In experiments on K2Se (Fm-3m), the density is 2.29 g/cm³ (cubic, 298 K) and a = 7.68 Å (fluorite, X-ray diffraction). DFT-r2SCAN predicts that antifluorite K2Se [Fm-3m] has a ρ of 2.300 g cm⁻³, an average nearest-neighbor distance of 3.328 angstrom, a lattice constant a of 7.685 angstrom and a mean distance between the potassium site and the 4 closest atoms of 3.328 angstrom. DFT (LDA) predicts that ScGe$_2$SbSe$_5$ [P3m1, No. 156] has a heat of formation of -0.64 eV/atom. PBEsol+D3(BJ) gives AuIn2 [Fm-3m] (+1% biaxial strain in the (001) plane) an average DOS within approximately ±0.2 eV of the Fermi level of 0.337 states/eV per atom, an average v$_F$ of 11.48 10⁵ m/s, an elastic strain energy of 1.647 meV/atom and a mean in-plane stress (negative in compression) of 1.180 GPa. DFT-PBE gives rutile iridium oxide (+1.5% biaxial (110) strain at constant perpendicular cell length) an average DOS within approximately ±0.2 eV of the Fermi level of 0.525 states/eV per atom, an elastic strain energy of 10.72 meV/atom and a mean in-plane stress (negative in compression) of 10.08 GPa. rSCAN gives a sheet of CoC2N2S2 (+2% biaxial strain in its plane) a total magnetic moment per atom of 0.14 μB/atom. PBE+U predicts that CsNiBF$_6$ [Imma, No. 74] has a V/N of 13.0 Å³ per atom. DFT-PBEsol predicts that NbMn$_2$Al [Fm$\bar{3}$m, No. 225] has a V/N of 13.0 Å³ per atom. Measurements on Al0.4Ga0.6N (alloy, wurtzite, P63mc) find a band gap of 4.22 eV (film, 295 K, optical transmission). mBJ predicts that Ga$_3$Al$_2$N$_5$ [I$\bar{4}$m2, No. 119] has a calculated min. direct gap of 3.383 eV. MACE-MPA-0 (machine-learned potential) gives Hf$_3$ZrN$_2$ [Amm2, No. 38] a V/N of 15.7 Å³ per atom. AM05 predicts that cubic PbTiO3 [Pm-3m] (remark: doubtful) has an electron effective mass of 0.64 mₑ. DFT-PBEsol gives HfTi$_7$Si$_8$ [Pmmm, No. 47] (ε = +1.6% along [010], all other strain components zero) an average nearest-neighbor distance of 2.646 angstrom, a min. Si–1NN distance of 2.609 angstrom and a maximum first-shell bond length around silicon of 2.946 angstrom. DFT-r2SCAN predicts that Cs$_2$Te$_3$ [Cmc2$_1$, No. 36] (under +0.75% shear between [100] and [010]) has an average nearest-neighbor distance of 3.222 angstrom, a min. Cs–1NN distance of 3.841 angstrom and a maximum first-shell bond length around cesium of 4.155 angstrom. DFT-r2SCAN predicts that MgLaYO4 [I4mm] (at 2 GPa) (remark: doubtful) has a hole conductivity effective mass (directional harmonic mean) of 1.714 mₑ. DFT-PBE gives BaSrTi2O6 [Fm-3m] a lattice constant a of 7.979 angstrom, a ρ of 5.449 g cm⁻³, an average nearest-neighbor distance of 2.160 angstrom, a min. Ba–1NN distance of 2.821 angstrom and a maximum first-shell bond length around barium of 2.821 angstrom. PET-OMat-S (machine-learned potential) predicts that In6N5P [P3m1] has a lowest zone-center optical phonon frequency (negative if imaginary) of 35.94 cm⁻¹. DFT-PBEsol gives InBPAs [Pmm2, No. 25] (remark: doubtful) an average DOS within approximately ±0.2 eV of the Fermi level of 0.094 states/eV per atom.